DFT results

## SrPbSiGeO6 (Pmmm), +1.5% biaxial strain in the (001) plane
GW (G0W0 from PBE) results
calculated minimum direct energy gap: 2.266 eV

## TiRb2Cl4Br2 (Imm2, no. 44)
DFT-PBEsol results
calculated minimum direct energy gap: 1.552 eV

## ordered Cd0.5Hg0.5S0.5Se0.5 (P3m1, no. 156)
DFT (LDA) results
remark: doubtful: the gap is so narrow that the bands may be crossed or inverted
calculated minimum direct energy gap: 0.035 eV

## tetragonal Ruddlesden-Popper Sr3Hf2O7 (I4/mmm), at 2.5 GPa
DFT-PBE results
calculated minimum direct energy gap: 3.894 eV

## AlGa2LuO6 (R3, no. 146)
PW91 results
calculated minimum direct energy gap: 3.565 eV

## PbTi2SnO6 (P4/mmm), at 1.5 GPa
DFT-PBEsol results
calculated minimum direct energy gap: 1.213 eV

## WMoSe4, sheet
GLLB-SC results
calculated minimum direct energy gap: 2.160 eV

## Ge3Si (P-4m2)
DFT-PBEsol results
calculated minimum direct energy gap: 0.571 eV

## β-Sn3N4, -4.5% uniaxial strain along [0001]
PBE0@PBE results
calculated minimum direct energy gap: 1.908 eV
lab value: unstrained Sn3N4 (γ, spinel, Fd-3m): band gap = 1.55 eV

## PbB2GeO6 (R-3, no. 148), -1% biaxial strain in the (0001) plane
DFT-PBE results
calculated minimum direct energy gap: 4.245 eV

## PtSnS2Se2 (P2/m, no. 10)
rev-vdW-DF2 results
calculated minimum direct energy gap: 0.561 eV

## ordered W0.5Mo0.5O3 (P4mm, no. 99), -2% biaxial strain in the (001) plane
HSE06@PBE results
calculated minimum direct energy gap: 1.789 eV

## ordered Sn0.5Ge0.25Si0.25O2 (C2, no. 5), +3% uniaxial strain along [100], other dimensions held
HSE06@PBE results
calculated minimum direct energy gap: 4.481 eV

## α-quartz SiO2 (P3221)
DFT (LDA) results
calculated minimum direct energy gap: 6.057 eV
lab value: SiO2 (P42/mnm): optical gap = 8.75 eV (single crystal, 290 K, optical absorption threshold)

## TaCuS3 (Pnma, no. 62)
DFT-PBEsol results
calculated minimum direct energy gap: 0.342 eV
lab value: band gap = 1.24 eV (photoluminescence)

## anatase TiO2 (I4_1/amd, no. 141), +1% biaxial strain in the (001) plane
GFN1-xTB (tight binding) results
calculated minimum direct energy gap: 1.751 eV
lab value: unstrained TiO2 (anatase, I41/amd): smallest direct gap = 3.98 eV (experiment quoted from earlier work)

## AlB7P8 (Pmm2, no. 25)
HSE06@PBE results
calculated minimum direct energy gap: 1.187 eV

## ordered Sn0.5Ge0.5Se0.5Te0.5 (Pm, no. 6), +1.8% shear strain between [100] and [010]
GW (G0W0 from PBEsol) results
calculated minimum direct energy gap: 0.866 eV

## ordered Mg0.75Cd0.25O (Pm-3m, no. 221), at 1.5 GPa
HSE06@PBE results
calculated minimum direct energy gap: 4.856 eV

## GeBi2Te4, two-dimensional (2D) nanosheet
DFT (r2SCAN) results
calculated minimum direct energy gap: 0.770 eV

## PbSiC2 (P3m1, no. 156), -1% biaxial strain in the (10-10) plane
DFT-PBE results
calculated minimum direct energy gap: 0.708 eV

## zinc-blende GaP (F-43m)
GW (G0W0 from PBE) results
calculated minimum direct energy gap: 2.436 eV
lab value: smallest direct gap = 2.74 eV (approximate)

## 4H-GeC
GW (G0W0 from PBEsol) results
calculated minimum direct energy gap: 4.168 eV

## HgTeWO6 (P-42_1m, no. 113)
rev-vdW-DF2 results
calculated minimum direct energy gap: 2.511 eV

## Ge2Sn3SiN8 (Pm), +0.75% biaxial strain in the (100) plane
DFT (r2SCAN) results
calculated minimum direct energy gap: 1.428 eV

## HfZrO4 (P-4m2)
GW (G0W0 from PBE) results
calculated minimum direct energy gap: 5.996 eV

## ordered Hf0.25Zr0.5Ti0.25O2 (Cmm2, no. 35), -4.5% biaxial strain in the (001) plane, other dimensions held
hybrid DFT (HSE06) results
calculated minimum direct energy gap: 4.665 eV

## YAlN2 (P4/mmm)
GW (G0W0 from PBE) results
calculated minimum direct energy gap: 0.816 eV

## ordered AgNaCl1.5Br0.5 (Pmm2, no. 25), +2.4% biaxial strain in the (001) plane, other dimensions held
PBE0@PBE results
calculated minimum direct energy gap: 4.401 eV

## GeSe, two-dimensional (2D) nanosheet
HSE06@PBE results
calculated minimum direct energy gap: 1.251 eV

## AgAlS2 (P3m1), +1% uniaxial strain along [1-100]
GW (G0W0 from PBE) results
calculated minimum direct energy gap: 2.935 eV
lab value: unstrained AgAlS2 (chalcopyrite, I-42d): band gap = 3.13 eV

## ZrGeSi2O8 (C2/m, no. 12), +2.4% biaxial strain in the (001) plane
HSE06@PBE results
calculated minimum direct energy gap: 4.914 eV